First-principles data

Task: estimate the r²SCAN result for CuInSiS4 in I-4.
Answer: volume 21.8 Å³ per atom

Task: estimate the SevenNet-0+D3(BJ) (machine-learned potential) result for Mg2GeO4 in Fd-3m.
Answer: volume 10.2 Å³ per atom
As measured, it has a volume of 10.01 Å³/atom (diffraction).

Q: What does GGA-PBEsol give for Ti3Ru3Ir2RhAl3 in Imm2?
A: The volume is 13.7 Å³ per atom.

Q: What does BEEF-vdW give for CoAl3 in P4/mmm?
A: The volume is 14.1 Å³ per atom.

Q: What does HISS give for ScIn3GaN5 in R3m (-1.5% biaxial strain in the (0001) plane)?
A: The volume is 13.9 Å³ per atom.

Task: estimate the r2SCAN+SOC result for CsRbLiGaH6 in P3m1.
Answer: volume 15.4 Å³ per atom

Q: What does HSE12+SOC give for Ba2IrO4 in I4/mmm (-0.5% biaxial strain in the (110) plane)?
A: The volume is 15.1 Å³ per atom.

Q: What does r2SCAN+rVV10 give for InAlSb2 in P3m1 (-1.5% biaxial strain in the (0001) plane)?
A: The volume is 31.2 Å³ per atom.

Q: What does GGA-PBEsol give for Mg3ZnSe4 in P-43m (at 10 GPa)?
A: The volume is 21.8 Å³ per atom.

Q: What does GGA-PBEsol give for Ta2Nb2CN in P3m1 (-1% biaxial strain in the (11-20) plane)?
A: The volume is 13.3 Å³ per atom.

Task: estimate the HSE result for LaZnGa2 in R-3m.
Answer: volume 22.0 Å³ per atom

Task: estimate the SCAN+rVV10 result for Pd3PtS8 in P-3m1.
Answer: volume 18.4 Å³ per atom

Q: What does BEEF-vdW give for RbKHgTe in I-4m2?
A: The volume is 41.2 Å³ per atom.

Task: estimate the DFT-LDA result for Cd3In in Pm-3m.
Answer: volume 20.8 Å³ per atom

Q: What does PET-OMat-S (machine-learned potential) give for Ta2MoWC3 in R3m?
A: The volume is 11.9 Å³ per atom.

Q: What does MS2 give for BaGeSb in P-6m2?
A: The volume is 32.4 Å³ per atom.